{"formula": "ZrLa4Si2O12", "sg": "R-3", "case": "-1.6% biaxial strain in the (0001) plane", "xc": "r2SCAN", "strain energy per atom [meV per atom]": 7.318, "mean biaxial stress (tension positive) [GPa]": -6.035}
{"formula": "Dy2IrNi", "sg": "Fm-3m", "case": "+1.5% uniaxial strain along [001]", "xc": "PBEsol", "average volume per atom [Å3/atom]": 18.7}
{"formula": "Zr2PbBaO6", "sg": "P4/mmm", "xc": "GLLB-SC", "remark": "doubtful", "harmonic average of the effective mass of holes over crystal directions [mₑ]": 1.720}
{"formula": "ordered Hf0.5Zr0.5GeSe4", "sg": "C222", "xc": "PBE", "average volume per atom [Å3/atom]": 28.6}
{"formula": "LiTl2SbI6", "sg": "Fm-3m", "xc": "PBEsol", "average volume per atom [Å3/atom]": 38.5}
{"formula": "ordered W0.5Mo0.5Te2", "case": "sheet, +1.6% biaxial strain in its plane", "xc": "Stillinger-Weber (force field)", "strain energy per atom [meV per atom]": 5.982, "mean normal membrane stress (tension positive) [N/m]": 1.575}
{"formula": "ordered Cd0.25Zn0.75Te", "sg": "Amm2", "xc": "PBE", "conduction-band effective mass [mₑ]": 0.07}
{"formula": "S", "sg": "P3121", "xc": "SevenNet-l3i5 (machine-learned potential)", "single-crystal elastic constant C11 [GPa]": 4.11, "single-crystal elastic constant C12 [GPa]": 1.60, "single-crystal elastic constant C13 [GPa]": 0.58, "single-crystal elastic constant C33 [GPa]": 50.09, "single-crystal elastic constant C44 [GPa]": -0.10}
{"formula": "sulvanite (VCu3S4)", "xc": "PBEsol", "calculated band gap [eV]": 1.05, "lab value": "optical gap 1.3 eV (at an unstated temperature, by infrared absorption)"}
{"formula": "ordered HfSe1.75Te0.25", "sg": "Pm", "case": "+3% biaxial strain in the (001) plane", "xc": "PBE+D3(BJ)", "strain energy per atom [meV per atom]": 15.51, "mean biaxial stress (tension positive) [GPa]": 3.224}
{"formula": "LiCl", "sg": "F-43m", "xc": "PBE", "average volume per atom [Å3/atom]": 21.0, "lab value": "LiCl (Fm-3m): volume 17.00 Å³/atom (diffraction)"}
{"formula": "CuAu-type BiNa", "xc": "PBEsol", "electronic density of states near the Fermi level (within about 0.2 eV) [states/eV per atom]": 0.358, "avg. Fermi velocity vF [10⁵ m/s]": 10.64}
{"formula": "AgGaSeTe", "sg": "P3m1", "xc": "PBE+D3(BJ)", "electronic density of states near the Fermi level (within about 0.2 eV) [states/eV per atom]": 0.358, "avg. Fermi velocity vF [10⁵ m/s]": 6.331}
{"formula": "WMoO6", "sg": "P4/n", "case": "-1% uniaxial strain along [100]", "xc": "PBEsol", "strain energy per atom [meV per atom]": 0.770, "uniaxial stress (tension positive) [GPa]": -1.469}
{"formula": "ordered Ba0.5Sr0.5ZrO3", "sg": "Pmm2", "case": "-0.75% biaxial strain in the (001) plane", "xc": "r2SCAN", "conduction-band effective mass [mₑ]": 0.54}
{"formula": "Zr2Hf2C3N", "sg": "R3m", "case": "+2% uniaxial strain along [0001]", "xc": "PBEsol", "electronic density of states near the Fermi level (within about 0.2 eV) [states/eV per atom]": 0.170, "strain energy per atom [meV per atom]": 6.358, "uniaxial stress (tension positive) [GPa]": 8.467}
{"formula": "InPb2PO6", "sg": "Pmm2", "xc": "PBE", "remark": "doubtful", "harmonic average of the effective mass of holes over crystal directions [mₑ]": 0.400}
{"formula": "LaPdRuSn2", "sg": "I-4m2", "case": "+1.6% uniaxial strain along [001]", "xc": "PET-OMAD-S (machine-learned potential)", "average volume per atom [Å3/atom]": 21.9}
{"formula": "ordered MoSe0.75Te1.25", "sg": "Pm", "xc": "rev-vdW-DF2", "E_form [eV/atom]": -0.29}
{"formula": "Ni2CoFeB2", "sg": "Fmm2", "xc": "revTPSS", "total magnetic moment per atom [Bohr magnetons per atom]": 0.54}
{"formula": "InAl5N6", "sg": "P31m", "case": "-1.5% biaxial strain in the (0001) plane", "xc": "HSE06", "calculated band gap [eV]": 4.26}
{"formula": "In3PNSb", "sg": "Imm2", "xc": "MACE-MPA-0 (machine-learned potential)", "E_form [eV/atom]": 0.06}
{"formula": "orthorhombic tridymite (SiO2)", "sg": "C2221", "case": "-0.8% biaxial strain in the (100) plane", "xc": "Vashishta (force field)", "average volume per atom [Å3/atom]": 14.2, "lab value": "unstrained SiO2 (C2221): volume 15.08 Å³/atom (diffraction)"}
{"formula": "SnSb2O6", "sg": "R3", "case": "+0.5% uniaxial strain along [11-20]", "xc": "MACE-MPA-0+D3(BJ) (machine-learned potential)", "strain energy per atom [meV per atom]": -0.017, "uniaxial stress (tension positive) [GPa]": -0.070}